Calculated properties

1. wurtzite silicon carbide, (10-10) in-plane biaxial strain of +2.4%, no out-of-plane cell relaxation: GFN1-xTB (tight binding) mh* (harmonic average over directions) 1.006 m_e, energy relative to the unstrained structure 19.74 meV atom⁻¹, average in-plane stress (tensile positive) 11.09 GPa; vs measured: unstrained SiC (4H, P63mc): hole mass 1 m_e (density-of-states)
2. NbWGeSi₃ (Amm2): PET-OMAD-S (machine-learned potential) shear modulus (VRH average) 135.5 GPa, E_VRH 325.4 GPa, Poisson's ratio νH in the Hill approximation 0.201, polycrystalline longitudinal elastic wave velocity vl 6.554 km/s, isotropic aggregate VS 4.011 km/s, Debye temperature (elastic) 543.8 K
3. Cs2HgSe (Fm-3m), on the lattice of Cs2HgTe: PBEsol minimum optical phonon frequency ω_min at the Γ point (imaginary modes negative) 24.16 cm⁻¹, average high-frequency dielectric constant 6.207, long-wavelength index of refraction (isotropic average) 2.491, linear birefringence (e-ray index minus o-ray index) 0.000
4. PbSnSe2Te, sheet: rVV10 theoretical VBM–CBM gap 0.00 eV
5. GeBiSbSe4 (R3m): rev-vdW-DF2 crystal density 6.398 g/cm³, mean distance to the closest neighbouring atom 2.812 Å, unit-cell parameter a 4.061 Å, length of lattice vector c 39.22 Å, average Se-site bond length (first coordination sphere) 2.935 Å
6. PbGeO2 (Cmc21): PBEsol theoretical VBM–CBM gap 1.37 eV
7. LaCo5 (Cccm), -3.6% uniaxial strain along [010]: LDA unit-cell parameter a 4.999 Å, lattice parameter b 8.131 Å, length of lattice vector c 7.717 Å, crystal density 9.181 g/cm³, mean distance to the closest neighbouring atom 2.406 Å, minimum first-shell distance around La 2.640 Å; vs measured: unstrained LaCo5 (P6/mmm): density 8.03 g/cm³ (approximate)
8. KAg₂PS₄ (I-42m): PBEsol mh* (harmonic average over directions) 0.560 m_e
9. NbRu₂Al (P4/mmm): PET-OMAD-S (machine-learned potential) bulk elastic modulus 222 GPa
10. In₇GaAsSb₇ (Cm): PBEsol cell volume per atom 33.0 A^3/atom
11. nickel monoaluminide (R-3m), (0001) in-plane biaxial strain of +4.5%, no out-of-plane cell relaxation: MEAM (force field) energy relative to the unstrained structure 37.26 meV atom⁻¹, average in-plane stress (tensile positive) 9.214 GPa
12. cubic BaZrO3 (Pm-3m), at 4 GPa: PBE cell volume per atom 15.0 A^3/atom; vs measured: BaZrO3 (Pm-3m) at ambient pressure: volume 14.73 Å³/atom (diffraction)